Within HSE06, ScInN2 (space group P3m1) is found to have a computed Eg (direct) of 2.355 eV.
monoclinic TiPt₃Si₄ (space group Pm, no. 6) (ε_biax = -2.25% in the (001) plane) was studied in PBEsol (remark: doubtful: the average over energy may be far from the value at the Fermi level itself, and can even change the other way), where its density of electronic states g(E) within roughly 0.2 eV on either side of the Fermi level equals 0.571 states/eV per atom.
Within HSE06, double perovskite La₂CrFeO₆ (space group R3̄, no. 148) is found to have a largest local magnetic moment (spin contribution) of 4.168 μB.
rhombohedral YScO₃ (space group R3̄c, no. 167) was studied in WC, where its computed E_gap equals 3.72 eV. Measurements on YScO3 (phase not stated) find a band gap of 5.8 eV (film, co-sputtered on Ge).
LaZrTaO6 (space group P312) was studied in PBE, where its mean atomic volume equals 14.7 Å^3/atom.
ZnGeN2 (space group P21/c) (+1.5% biaxial strain in the (001) plane) was studied in MACE-MPA-0 (machine-learned potential), where its mean atomic volume equals 12.7 Å^3/atom. As measured, unstrained ZnGeN2 (Pna21) has a volume of 11.40 Å³/atom (diffraction).
hcp Cu (space group P6₃/mmc, no. 194) was studied in PBE (remark: doubtful), where its density of electronic states g(E) within roughly 0.2 eV on either side of the Fermi level equals 0.326 states/eV per atom.
RuMo3Si8 (space group Cmmm) (+2% uniaxial strain along [010]) was studied in PBEsol, where its mean atomic volume equals 15.1 Å^3/atom.
rhombohedral MgZnO₂ (space group R3̄m, no. 166) was studied in rSCAN (remark: doubtful: it includes the strain energy of another functional's geometry), where its total-energy difference E − E_P4/mmm equals 3.87 meV per atom.
Ga2AlAs3 (space group P3m1) was studied in PBE (remark: without LO-TO splitting), where its highest Γ-point phonon frequency equals 353 cm⁻¹.
Within PW91, tetragonal BaLi₂SnSe₄ (space group I4̄2m, no. 121) is found to have a hole effective mass (harmonic mean over directions) of 0.760 m₀.
delafossite PtCoO₂ (at 4.5 GPa) was studied in PBEsol, where its relative volume variation equals -1.640 %.
Within rSCAN, hexagonal MoReS₂Se₂ (space group P6̄m2, no. 187) is found to have a computed E_gap of 0.00 eV.
hexagonal LaNiLi (space group P6̄2m, no. 189) was studied in PET-OMat-S (machine-learned potential) (remark: without LO-TO splitting), where its highest Γ-point phonon frequency equals 373 cm⁻¹.
cubic Cs₂FeCdC₆N₆ (space group Fm3̄m, no. 225) was studied in PBEsol (remark: doubtful: it includes the strain energy of another functional's geometry), where its E_f equals -0.10 eV atom⁻¹.
Within PBE, ScGaZnO4 (space group R3m) is found to have a wavenumber of the lowest-lying optical phonon at the Brillouin zone centre (negative if imaginary) of 99.12 cm⁻¹.